Computed values

compound  space group  system  theory  remark  result  lab value
Zr4Si2CN  P-3m1  -  PET-OMat-S (machine-learned potential)  -  bulk modulus 148 GPa  -
LaTaAs2  R-3m  -  GGA-PBEsol  -  elastic constant C13 91.33 GPa; elastic constant C33 166.8 GPa; elastic constant C44 95.45 GPa; Drude plasma energy (mean over directions) 3.115 eV; Drude plasma energy (in the basal plane) 3.304 eV; Drude plasma energy (along c) 2.698 eV  -
orthorhombic perovskite KNbO3  -  -  HSE  -  calculated smallest direct gap 4.372 eV  -
Ba4SSe3  R-3m  on the lattice of Pb4SSe3  GGA-PBEsol  -  calculated smallest direct gap 1.336 eV  -
Na2CaHfTe4  P2/m  biaxially strained by -1.6% in the (001) plane  HSE  without LO-TO splitting  highest zone-center phonon frequency 216 cm⁻¹  -
GaVO4  C2/m  -  MACE-MPA-0 (machine-learned potential)  -  highest zone-centre vibration of the computed cell 905.5 cm⁻¹  -
RbCaSbI6  P312  +1.5% (0001) biaxial strain, out-of-plane dimension fixed  GGA-PBEsol  -  calculated band gap 2.54 eV  -
SiO2  I4/m  -  GGA-PBEsol  without LO-TO splitting  highest zone-center phonon frequency 957 cm⁻¹  SiO2 (rutile (stishovite), P42/mnm): highest zone-centre phonon 967 cm⁻¹ (Raman scattering)
Rb2CaMgSb2  P-4m2  -  HSE  -  calculated band gap 1.77 eV  -
LaMo2Ge2C  P4/mmm  -  GGA-PBEsol  -  elastic constant C33 271.2 GPa; elastic constant C44 87.33 GPa; Poisson's ratio (Hill average) 0.254; longitudinal speed of sound in a polycrystal 6.099 km/s; transverse speed of sound in a polycrystal 3.503 km/s; elastic Debye temperature 454.3 K  -
CsMgAgSe2  Cmme  -  PET-OMat-S (machine-learned potential)  -  formation energy -0.98 eV per atom  -
BiCuO4  Cmmm  biaxially strained by +1% in the (001) plane  r²SCAN  -  longest distance from O to its first shell of neighbours 2.386 Å; strain normal to the (001) plane -0.808 %  -
WSi  P4/nmm  +2% uniaxial strain along [100]  r²SCAN  -  lattice constant c 5.549 Å; density 12.47 g/cm³; mean distance to the nearest neighbour 2.577 Å; shortest distance from Si to its first shell of neighbours 2.577 Å; longest distance from Si to its first shell of neighbours 3.231 Å; mean transverse strain -0.584 %  -
Ba2TiGeO6  Fm-3m  -  PET-OMat-S (machine-learned potential)  -  shear modulus (Hill average) 99.07 GPa; Young's modulus (Hill average) 245.5 GPa; elastic constant C11 248.4 GPa; elastic constant C12 110.8 GPa; elastic constant C44 126.5 GPa; Poisson's ratio (Hill average) 0.239  -
Ti2InC  P63/mmc  +2.4% biaxial strain in the (10-10) plane  r2SCAN+rVV10  -  calculated band gap 0.00 eV  unstrained Ti2InC (P63/mmc): band gap 0 eV (a metal, no gap)
ordered Ag2ZnSiSe1.5S2.5  P1  uniaxially strained by +4.5% along [100]  r²SCAN  -  static dielectric constant 9.4  -
Ta2Cu  I4/mmm  -  PET-OMat-S (machine-learned potential)  -  volume 16.2 Å³ per atom  -
Ba3Sr3As4P2  P-62m  -  GGA-PBEsol  doubtful: the gap is so narrow that the bands may be inverted  mean electron effective mass 0.25 electron masses  -
Mg2PbS3  P-3m1  biaxially strained by -1% in the (0001) plane  r²SCAN  -  strain normal to the (0001) plane 0.666 %  -
BaRhZn2  R3m  -  r²SCAN  -  resistivity at 300 K 43.1 μΩ cm  -
ordered InP0.4As0.2Sb0.4  I-4m2  -  GGA-PBEsol  without LO-TO splitting  highest zone-center phonon frequency 294 cm⁻¹  -
VSe2  R3m  at p = 4 GPa  LDA  -  density of states within about 0.2 eV of the Fermi level 0.996 states/eV per atom; mean Fermi velocity 2.093 10⁵ m/s; spin polarisation near the Fermi level -6.20 %; largest spin moment on one atom 0.178 μB  -
VTa4TiC6  P-3m1  -  GGA-PBEsol  without LO-TO splitting  highest zone-center phonon frequency 709 cm⁻¹  -
Mg5ZnO6  P-4m2  at p = 3 GPa  GGA-PBEsol  -  volume 14.1 Å³ per atom  -
ordered CuIn0.5Al0.5S2  I-42m  -  HSE12s  -  calculated smallest direct gap 2.071 eV  -
BaSr4Te5  C2/m  -  AM05  -  calculated band gap 1.56 eV  -
Nb3Rh  Pm-3n  -  PET-OMAD-S (machine-learned potential)  without LO-TO splitting  highest zone-center phonon frequency 260 cm⁻¹  -
BaPb2F6  Immm  -  AM05  -  calculated band gap 4.54 eV  -
Mo2PtCo  Pmm2  -  optPBE-vdW  -  volume 14.4 Å³ per atom  -
CuAl  P2/m  -  GGA-PBEsol  -  density 5.772 g/cm³; mean distance to the nearest neighbour 2.574 Å; mean distance from Cu to its 8 nearest neighbours 2.575 Å  CuAl (body-centered orthorhombic): density 5.13 g/cm³
ordered Ga0.75Al0.25P0.75As0.25  Amm2  -  GFN1-xTB (tight binding)  -  volume 22.4 Å³ per atom  -
Nb3Se2Te4  P3m1  -  r2SCAN+rVV10  -  density of states within about 0.2 eV of the Fermi level 0.996 states/eV per atom  -